DFT results

At the SevenNet-0 (machine-learned potential) level, a pyrite-type PdSe2(100) slab (9.5-Å-thick slab) shows a surface energy per unit area of -0.01 J/m2.

At the MACE-MPA-0 (machine-learned potential) level, the (11-20) surface of Cd2HgZn2S5 (space group R3m) (8.1 Å film) shows a surface energy per unit area of 0.25 J/m2.

According to LDA, a neutral native Al interstitial in AlGa2P3 (space group #156) (relative to the pure elements, supercell of 24 atoms) (remark: doubtful) has a defect formation enthalpy ΔHf of 2.89 eV.

At the PBE level, ordered Ta1.5Nb1.5P2N (space group #5) shows an average distance from P to its 6 nearest neighbors of 2.479 Å and an average distance from N to its 6 nearest neighbors of 2.410 Å.

At the PBE level, an Al8Nb3(110) slab (space group #12) (7.1-Å-thick slab) shows a surface energy per unit area of 1.84 J/m2.

Experimentally, Li4NH (I41/a) has a = 4.877, c = 9.877 Å (293 K, diffraction). According to r²SCAN, Li4NH (space group #88) has an a-axis length of 4.818 Å, a length of lattice vector c of 9.826 Å, a volumetric mass density of 1.245 g cm⁻³, a mean NN distance of 1.931 Å and a minimum nearest-neighbour distance of 1.915 Å.

At the PET-OMat-S (machine-learned potential) level, Pd2CoRuSi8 (space group #166) shows a formation enthalpy of -0.31 eV/atom.

According to PBEsol, ZnSiO3 (space group C2/m) has a Voigt–Reuss–Hill shear modulus of 63.65 GPa and a Young's modulus (Voigt–Reuss–Hill average) of 170.8 GPa.

At the r²SCAN level, a ZrS(10-10) slab (space group #194) (5.8-Å-thick slab) shows a work function of 3.39 eV.

Experimentally, BaTiO3 (Amm2) has a volume of 12.87 Å³/atom (diffraction). At the rigid-ion Morse (force field) level, BaTiO3 (space group Amm2) (remark: doubtful) shows a volume of 12.8 Å^3/atom.

According to PBEsol, La3SrSi8 (space group #21) (remark: doubtful: it includes the strain energy of another functional's geometry) has an energy relative to the composition-weighted average of SrSi2 and LaSi2 in their I41/amd forms of 2.287 meV per atom.

According to PBEsol, Cu2SeBr (space group #160) has an a-axis length of 3.855 Å and a length of lattice vector c of 19.52 Å.

According to PBEsol, BaPbTi2O6 (space group I4mm) (remark: doubtful) has an effective mass of electrons of 0.68 mₑ.

At the GFN1-xTB (tight binding) level, In substituting for C in CSi7 (space group Pmm2) (1 in 4) shows a computed highest occupied to lowest unoccupied eigenvalue gap of 0.000 eV.

At the GFN1-xTB (tight binding) level, a nanosheet of WNbS4 shows a DOS within ~0.4 eV of EF of 0.573 states/eV per atom.

According to PBE, Zr3CN (space group #148) has a DOS within ~0.2 eV of EF of 0.722 states/eV per atom.

According to SevenNet-0 (machine-learned potential), NbTiGe4 (space group #22) has a volume of 16.4 Å^3/atom.

At the PBE+D3 level, the (0001) surface of SnGe (space group R-3m) (21.2 Å film, hydrogen-capped) (remark: doubtful) shows a DOS within ~0.2 eV of EF of 0.026 states/eV per atom.

At the PET-OMat-S (machine-learned potential) level, a Ca3S2Se(11-20) slab (space group #187) (10.0-Å-thick slab) shows a surface energy per unit area of 0.74 J/m2.

According to PBEsol, a (11-20) film of AlBN2 (about 7 Å thick ({110} on the underlying cubic axes), with As for the outermost Al) has an ionization potential of 5.61 eV.

At the r²SCAN level, a Co5Ru(100) slab (space group #12) (6.1-Å-thick slab) shows a work function of 5.10 eV.

At the PBE level, a neutral Si vacancy (site 3 of 4) in ordered Sn0.2Si0.8C (space group #156) (calculated in a cell of 30 atoms) shows an average outward relaxation of the first-neighbor shell around the defect of 0.196 Å and a maximum displacement of a host atom from its unrelaxed position of 0.324 Å.

At the HSE06 level, a nanosheet of GaSe shows a computed maximum gap around the Fermi energy of 2.681 eV and a computed highest occupied to lowest unoccupied eigenvalue gap of 2.681 eV.

According to PBEsol, Ga substituting for Al in Al2PbS4 (space group #66) (1 out of 8) has an a-axis length of 5.924 Å, a lattice parameter b of 10.29 Å, a length of lattice vector c of 10.35 Å, a ⟨dNN⟩ (dopant site, 4-fold coordination) of 2.290 Å and a ΔV/V (per-atom volumes) of 0.049 %.

At the MACE-MPA-0 (machine-learned potential) level, ordered InSb0.25As0.75 (space group #215) shows a formation enthalpy of -0.20 eV/atom.

At the HSE06 level, a nanosheet of Pt3Se5S shows a computed energy gap of 2.14 eV.

At the PBEsol level, the (10-10) surface of MnSb (space group P63/mmc) (6.9 Å film) shows a surface energy per unit area of 1.03 J/m2.

At the rVV10 level, a CuLaOSe(100) slab (space group #129) (6.1-Å-thick slab) shows an ionization potential of 3.47 eV.

According to PBE, PdLi2O2 (space group #71) has a computed energy gap of 1.05 eV.

According to PET-OMat-S (machine-learned potential), a SnVO4(100) slab (space group #65) (9.7-Å-thick slab) has a surface energy per unit area of 1.19 J/m2.

In experiments on the (110) surface of Mo (Im-3m), the work function is 4.95 eV ((110) face). At the PBE level, a Mo(110) slab (4.5-Å-thick slab) shows a work function of 4.40 eV.

At the SevenNet-0 (machine-learned potential) level, Cl substituting for O in Cu3InO2 (space group #166) (1 out of 8) shows a substitutional energy of 1.52 eV.